compound	symmetry	case	functional	remark	result	measured
O5 Ta1 V1	#11	+1% [100] uniaxial strain	DFT-PBEsol	-	volume per atom 13 Å3/atom	unstrained O5 Ta1 V1 (Pnma): volume 16.19 Å³/atom (diffraction)
Ni1 Pd1 Si2	#31	-	DFT-PBEsol	doubtful: it includes the strain energy of another functional's geometry	heat of formation -0.5 eV atom⁻¹	-
Al5 As4 P1	#8	constrained to the Ga5PAs4 lattice	TPSS	-	hole effective mass (harmonic mean over directions) 0.275 m_0	-
Br1 Li1	#194	under biaxial strain of -3% in the (10-10) plane	DFT-PBE	-	volume per atom 20 Å3/atom	unstrained Br1 Li1 (Fm-3m): volume 20.81 Å³/atom (diffraction)
S1 Se1 Zn2	#115	-1.2% [001] uniaxial strain	GLLB-SC	-	computed band gap Eg 2.7 eV	-
Ga1 S1 Te1 Tl1	#69	-	AM05	-	density of electronic states g(E) within roughly 0.2 eV on either side of the Fermi level 0.224 states/eV per atom	-
NbTi3Si4	Pmmm	-	LAK	doubtful: it includes the strain energy of another functional's geometry	heat of formation -0.4 eV atom⁻¹	-
CaSn	Cmcm	-	DFT-PBE	-	density of electronic states g(E) within roughly 0.2 eV on either side of the Fermi level 0.506 states/eV per atom; ħω_p (directional average) 3.033 eV; (ρλ)_avg over directions 27.03 10⁻¹⁶ Ω m²	-
Br1 Cl1 K2	#166	under biaxial strain of +0.5% in the (0001) plane	DFT (r2SCAN)	-	conduction-band effective mass 0.42 m_0	-
W3GeSi5	Cm	-1.5% uniaxial strain along [010]	DFT-PBE	doubtful	density of electronic states g(E) within roughly 0.2 eV on either side of the Fermi level 0.103 states/eV per atom	-
S2 Sn1	-	two-dimensional crystal, isotropic in-plane strain of +4.5%	rSCAN	-	hole effective mass (harmonic mean over directions) 1.813 m_0; strain-induced change in total energy 41.81 meV atom⁻¹; avg. in-plane σ2D (tension > 0) 3.603 N/m	-
Co2Ni2SiGe3	Pm	+1.6% biaxial strain in the (001) plane	DFT-PBEsol	-	maximum first-shell bond length around cobalt 2.811 angstrom; lattice strain Δd/d0 of the (001) planes -1.632 %	-
AlPS4	I222	-	PBE+D3(BJ)	without LO-TO splitting	highest-frequency Γ mode without LO–TO splitting 577 cm-1	-
Li4 N4 Nb1 Sc1	#10	-3% [100] uniaxial strain	PET-MAD-S 1.6 (machine-learned potential)	-	strain-induced change in total energy 5.598 meV atom⁻¹; stress along the uniaxial loading direction (positive for tension) -6.593 GPa	-
Ge1 Si1	#51	-	BLYP	-	volume per atom 23 Å3/atom	-
Ga1 O6 Y3	#36	-	DFT-PBEsol	doubtful	hole effective mass (harmonic mean over directions) 1.832 m_0	-
In1 La1 Se1 Te1	#160	-	DFT-PBE	-	B0 31 GPa	-
Cd5 Hg1 S3 Se3	#8	-	DFT-PBEsol	-	heat of formation -0.5 eV atom⁻¹	-
Ba2FeTaO6	P4/mmm	-	MACE-MPA-0 (machine-learned potential)	-	B0 141 GPa	-
cristobalite-type BPO4	#82	-	RPBE	-	conduction-band effective mass 0.59 m_0	-
Hf2Zr3C5	R-3m	on the lattice of Hf2Ta3C5	DFT-PBEsol	-	density of electronic states g(E) within roughly 0.2 eV on either side of the Fermi level 0.139 states/eV per atom	-
Re1 V4 W3 Zr4	#12	-	DFT-PBE	-	unit-cell parameter a 9.183 angstrom; lattice constant b 5.306 angstrom; c-axis length 9.123 angstrom; volumetric mass density 10.34 g/cc; average nearest-neighbor distance ⟨dNN⟩ 2.783 angstrom; angle β between the conventional lattice vectors a and c 109.3 °	-
Mg5ZnO6	C2/m	+1% biaxial strain in the (001) plane	rigid-ion Morse (force field)	-	volume per atom 10 Å3/atom	-
thiospinel ZnCr2S4	-	-	MACE-MPA-0 (machine-learned potential)	-	volume per atom 18 Å3/atom	volume 17.78 Å³/atom (diffraction)